DFT results

Within PBEsol, cubic Ba2AlNbO6 [Fm-3m] (remark: doubtful) is found to have an electron effective mass of 0.96 electron masses.

D019 MoIr3 ([1-100] axis strained by +3%, remaining dimensions unchanged) was studied in LDA, where its theoretical band gap equals 0.0 eV.

monoclinic Ba2SrWO6 [C2/m] (biaxially strained by +1.5% in the (010) plane) was studied in PET-OMAD-S (machine-learned potential), where its energy relative to the unstrained cell equals 3.994 meV/atom and its mean in-plane stress, positive in tension equals 2.632 GPa.

tetragonal ScRhPtSn [I-4m2] (biaxially strained by +3% in the (110) plane) was studied in PET-OMAD-S (machine-learned potential), where its volume equals 17 Å³ per atom.

triclinic C14H14N4O6 [P-1] was studied in r2SCAN+rVV10, where its volume equals 9 Å³ per atom. In experiments on it, the volume is 9.09 Å³/atom (100 K, diffraction).

hexagonal NiWSb2 [P63/mmc] was studied in HSE06, where its theoretical band gap equals 0.0 eV.

tetragonal Zr4NbC4 [I4/m] was studied in WC (remark: doubtful: it includes the strain energy of another functional's geometry), where its formation energy equals -0.8 eV per atom.

BaSr3O3 [Imm2] (+1% biaxial strain in the (001) plane) was studied in BEEF-vdW, where its electron effective mass equals 0.30 electron masses.

Within HSE06+D3, orthorhombic AuAsS [Pca21] is found to have a longest distance from As to its first shell of neighbours of 2.478 Å.

Within PBEsol, tetragonal Mo3Cr2 [P4/mmm] (+2.4% [001] uniaxial strain) is found to have a volume of 14 Å³ per atom.

Within r2SCAN+rVV10, monoclinic V3W6Mo2 [C2/m] is found to have a density of states within about 0.4 eV of the Fermi level of 0.488 states/eV per atom.

Within r²SCAN, trigonal FrCsNaSb [P-3m1] is found to have a volume of 47 Å³ per atom.

tetragonal BaCeCo2O6 [P4/mmm] was studied in SevenNet-l3i5 (machine-learned potential), where its bulk modulus equals 62 GPa.

Within r2SCAN+D3(BJ), monoclinic ScSbSe3 [P21/m] (biaxially strained by +1.6% in the (001) plane) is found to have a volume of 27 Å³ per atom.

Within HSE06, monoclinic Sc3Au2Al2Zn2 [Cm] is found to have a formation energy of -0.6 eV per atom.

Within PBEsol, tetragonal Pu2InSi [P4/mmm] (remark: not the ground state) is found to have a density of 12.03 g/cm³, a mean distance to the nearest neighbour of 3.120 Å, a lattice constant a of 4.412 Å, a lattice constant c of 4.476 Å and a mean distance from the Si site to its 12 nearest neighbours of 3.135 Å.